Simulation summary

According to hybrid DFT (HSE06), P5SbSr6 (P31m, trigonal) has a mean atomic volume of 30.0 Å³ per atom.
At the DFT (PBEsol) level, Si2Y (Cmcm, orthorhombic) shows a mean atomic volume of 19.4 Å³ per atom. Experiment gives Si2Y (P6/mmm) a volume of 17.71 Å³/atom (diffraction).
According to hybrid DFT (HSE06), Cd2Mg6S5Te3 (P3m1, trigonal) (-1% biaxial strain in the (0001) plane) has a strain along the (0001) plane normal of 0.782 %.
At the PBE0 level, Ca4Mg2As2BiSb (Cm) (+1% uniaxial strain along [001], other dimensions held) shows a computed minimum direct band gap of 2.236 eV.
According to evGW0@PBEsol, Mg2SiTe4 (I-42m, tetragonal) has a computed E_gap of 2.81 eV.
According to PET-OMat-S (machine-learned potential), Lu6Se5 (C2/m, monoclinic) (-0.8% biaxial strain in the (001) plane) has an energy difference ΔE with respect to the unstrained lattice of 0.929 meV atom⁻¹ and a mean in-plane normal stress in the tension-positive convention of -0.786 GPa.
According to RPA@r2SCAN, CaF6NaSc (P3, trigonal) has an enthalpy of formation of -3.89 eV atom⁻¹.
At the MACE-MPA-0 (machine-learned potential) level, Al2C4Ti3W3 (P3m1, trigonal) (-1.6% uniaxial strain along [0001]) shows an energy difference ΔE with respect to the unstrained lattice of 3.394 meV atom⁻¹ and a uniaxial normal stress (compression negative) of -5.475 GPa.